{"formula": "B1 MgO", "xc": "HSE06 hybrid DFT", "volume [A^3/atom]": 9.3, "experiment": "volume = 9.34 Å³/atom (diffraction)"}
{"formula": "Mg2InTaO6", "sg": "R3", "xc": "DFT (PBEsol)", "volume [A^3/atom]": 11.2}
{"formula": "Rb4PbSnGe2", "sg": "I-4", "xc": "r2SCAN+rVV10", "volume [A^3/atom]": 37.5}
{"formula": "KCuIn2S4", "sg": "R3m", "xc": "r2SCAN+rVV10", "volume [A^3/atom]": 21.3}
{"formula": "Ti4Au6N3", "sg": "R-3m", "xc": "r2SCAN meta-GGA", "volume [A^3/atom]": 13.8}
{"formula": "YMgSi2Te6", "sg": "R3", "xc": "r2SCAN+rVV10", "volume [A^3/atom]": 30.9}
{"formula": "LiNiVO4", "sg": "Pnma", "xc": "r2SCAN+U", "volume [A^3/atom]": 10.5}
{"formula": "Zr5HgC4", "sg": "P-3m1", "xc": "r2SCAN meta-GGA", "volume [A^3/atom]": 15.2}
{"formula": "ThZr5GeN2Te", "sg": "Pmmn", "xc": "r2SCAN meta-GGA", "volume [A^3/atom]": 18.9}
{"formula": "TlSc3(BO3)4", "sg": "R32", "xc": "r2SCAN+rVV10", "volume [A^3/atom]": 10.7}
{"formula": "K3NbTeS3", "sg": "Pm", "xc": "r2SCAN+rVV10", "volume [A^3/atom]": 31.3}
{"formula": "YTa3N6", "sg": "P21/m", "xc": "r2SCAN meta-GGA", "volume [A^3/atom]": 11.3}